We ran WC on tetragonal Pb2Ru in P42/mnm and found that its DOS within ~0.4 eV of EF is 0.560 states/eV per atom.
We ran r2SCAN+SOC on the point defect Hf_Nb (site 2 of 2) in orthorhombic WNb2TaP4 in Pmm2 (1 in 8) (remark: doubtful: it includes the strain energy of another functional's geometry) and found that its energy of substitution is -0.39 eV.
We ran r2SCAN on tetragonal RuTi3 in P4/mmm and found that its formation energy per atom is -0.40 eV per atom.
When monoclinic Au2Ca3Sr4 in C2/m is calculated with PBEsol (remark: without LO-TO splitting), the top zone-centre optical mode is 178 cm^-1.
We ran HSE06 on the neutral point defect Ag_Y (next to 5 Ag and 3 Ga) in rhombohedral GaAg3Y4 in R-3m (32-atom cell) and found that its DOS within ~0.4 eV of EF is 0.567 states/eV per atom.
We ran rev-vdW-DF2 on the (110) facet of tetragonal Al4Pd5Mg in P4/mmm (6.4 Å film) and found that its DOS within ~0.2 eV of EF is 0.360 states/eV per atom.
When the point defect Te_S in tetragonal Bi2Ag2O2SSe in P4mm (1 in 4) is calculated with r2SCAN+D3(BJ), the a is 3.967 Å, the unit cell dimension c is 9.426 Å, the average nearest-neighbor distance at the 4-coordinate dopant site is 2.812 Å and the change in average atomic volume is 2.440 %.
We ran DD-PBE0 on rhombohedral barium cyanamide and found that its calculated largest eigenvalue gap in the neighborhood of the Fermi level is 4.536 eV and its calculated occupied-unoccupied gap is 4.536 eV.
When trigonal Ga2AlCu3Te6 in P31m is calculated with SCAN (remark: doubtful: it includes the strain energy of another functional's geometry), the ΔE_mix vs. P3m1 CuGaTe2 and P3m1 CuAlTe2 is -0.607 meV per atom.
In the lab, bulk BaTiO3 (tetragonal, P4mm) shows a band gap of 3.2 eV. We ran HISS+SOC on the (001) facet of monoclinic BaTiO3 (BTO) in C2/m (6.0 Å film) and found that its calculated energy band gap is 5.52 eV.
When Co2B (I4/mcm) is measured, the ordered moment is 0.81 μB (single crystal, for Co, magnetometry). When tetragonal Co2B (dicobalt boride) in I4/mcm is calculated with r2SCAN, the DOS within ~0.4 eV of EF is 0.645 states/eV per atom, the spin polarization near the Fermi level is -60.44 % and the highest spin moment of any atom is 1.443 μ_B.
When CaNi2SiAs in I4mm is calculated with PBEsol, the B0 is 111 GPa.